Calculated properties

Q: What does MACE-MPA-0+D3(BJ) (machine-learned potential) give for ordered InOBr<sub>0.5</sub>I<sub>0.5</sub> (space group No. 99)?
A: The volume is 20.7 Å³/atom.

Q: What does r2SCAN give for CO<sub>6</sub>Si<sub>2</sub> (space group No. 21)?
A: The energy of formation is -2.24 eV/atom.

Q: What does HSE06@PBE give for the indium gallium oxide InGaO<sub>3</sub> (space group No. 148) (under biaxial strain of -2% in the (0001) plane)?
A: The calculated band gap is 3.18 eV.
In the lab, unstrained InGaO3 (β-Ga2O3 type, C2/m) shows a band gap of 3.3 eV (approximate).

Task: estimate the PBE result for ordered Hf<sub>0.75</sub>Ti<sub>0.25</sub>Se<sub>2</sub> (space group No. 25).
Answer: volume 29.9 Å³/atom

Q: What does PBEsol give for 14H-silicon carbide (under biaxial strain of -1.2% in the (0001) plane)?
A: The mean electron mass is 0.47 m_e.
Experiment gives unstrained SiC (phase not stated) an electron mass of 0.6 m_e (mean value).

Task: estimate the PET-OMat-S (machine-learned potential) result for a sheet of WMoS4.
Answer: mean in-plane Young's modulus of the sheet 118.8 N/m

Q: What does PBEsol give for ordered Cd<sub>0.4</sub>Zn<sub>0.6</sub>S<sub>0.8</sub>Se<sub>0.2</sub> (space group No. 160) (under biaxial strain of -2.4% in the (0001) plane)?
A: The lattice constant a is 3.838 Å, the lattice constant c is 50.02 Å, the density is 4.905 g/cm³, the mean distance to the nearest neighbour is 2.373 Å, the shortest distance from S to its first shell of neighbours is 2.305 Å and the longest distance from S to its first shell of neighbours is 2.489 Å.

Q: What does PBEsol give for the titanium molybdenum aluminum carbide Ti<sub>3</sub>Mo<sub>3</sub>Al<sub>2</sub>C<sub>4</sub> (space group No. 156)?
A: The density of states within about 0.4 eV of the Fermi level is 0.437 states/eV per atom.

Q: What does PBE give for the ruthenium nickel phosphide Ru<sub>3</sub>Ni<sub>3</sub>P<sub>4</sub> (space group No. 25) (ε_[001] = +0.8%, uniaxial)?
A: The volume is 13.1 Å³/atom.

Q: What does PBE0@PBE give for GeBi3SbTe7 (space group P3m1) (+2.4% uniaxial strain along [11-20]) (remark: doubtful: the step to a band edge, which was taken from another method's bands, may not hold here)?
A: The calculated smallest direct gap is 0.897 eV.

Task: estimate the revPBE+D3(BJ) result for ordered Ga<sub>0.8</sub>Al<sub>0.2</sub>As (space group No. 44).
Answer: hole mass (harmonic mean over directions) 0.113 m_e

Task: estimate the PBE result for tantalum(V) oxide (Ta<sub>2</sub>O<sub>5</sub>) (space group No. 139).
Answer: volume 19.2 Å³/atom
In experiments on Ta2O5 (Pmmm), the volume is 12.73 Å³/atom (diffraction).

Task: estimate the MACE-MPA-0 (machine-learned potential) result for Co<sub>2</sub>FeMg intermetallic (space group No. 123).
Answer: volume 12.7 Å³/atom

Task: estimate the SevenNet-l3i5+D3(BJ) (machine-learned potential) result for the lead zirconium titanium oxide Pb<sub>3</sub>Zr<sub>2</sub>TiO<sub>9</sub> (space group No. 38) (under biaxial strain of -1.5% in the (001) plane).
Answer: volume 13.9 Å³/atom

Q: What does SevenNet-l3i5+D3(BJ) (machine-learned potential) give for the sodium zinc hafnium oxide Na<sub>2</sub>ZnHfO<sub>4</sub> (space group No. 12) (+2.4% shear, axes [010] and [100]) (remark: without LO-TO splitting)?
A: The top optical phonon is 603 cm-1.

Q: What does PBE give for the chromium niobium nitride CrNbN<sub>2</sub> (space group No. 187) (FM) (remark: doubtful: it includes the strain energy of another functional's geometry)?
A: The energy of formation is -0.69 eV/atom.

Q: What does MACE-MPA-0+D3(BJ) (machine-learned potential) give for zinc metastannate (ZnSnO<sub>3</sub>) (space group No. 160) (remark: without LO-TO splitting)?
A: The top optical phonon is 549 cm-1.

Q: What does rev-vdW-DF2 give for CGeSiSn (space group No. 160)?
A: The lattice constant a is 3.107 Å, the lattice constant c is 25.23 Å, the density is 5.465 g/cm³ and the mean distance to the nearest neighbour is 2.151 Å.

Q: What does PBEsol give for FeCoB2 (space group Pmn21) (+3% biaxial strain in the (001) plane, other dimensions held)?
A: The density of states within about 0.2 eV of the Fermi level is 0.632 states/eV per atom, the spin polarisation near the Fermi level is -67.38 %, the largest spin moment on one atom is 1.271 μB, the energy relative to the unstrained cell is 26.77 meV/atom and the mean in-plane stress, positive in tension is 18.34 GPa.

Task: estimate the PBE0 result for the lead bismuth tantalum oxide Pb<sub>2</sub>BiTaO<sub>6</sub> (space group No. 25).
Answer: calculated smallest direct gap 3.195 eV

Q: What does PBEsol give for C14 Fe<sub>2</sub>Sc (without spin polarization)?
A: The density of states within about 0.4 eV of the Fermi level is 1.521 states/eV per atom.

Task: estimate the r2SCAN result for germanium (Ge) (space group No. 63).
Answer: calculated smallest direct gap 0.520 eV

Task: estimate the PBE result for a sheet of Mo4SSeTe6 (+3% biaxial strain in its plane) (remark: doubtful).
Answer: work function 4.80 eV

Q: What does r2SCAN give for O<sub>6</sub>TeW (space group No. 123) (at 10 GPa)?
A: The lattice constant a is 3.729 Å, the lattice constant c is 7.442 Å, the density is 6.538 g/cm³, the mean distance to the nearest neighbour is 1.861 Å, the shortest distance from O to its first shell of neighbours is 1.854 Å and the longest distance from O to its first shell of neighbours is 1.867 Å.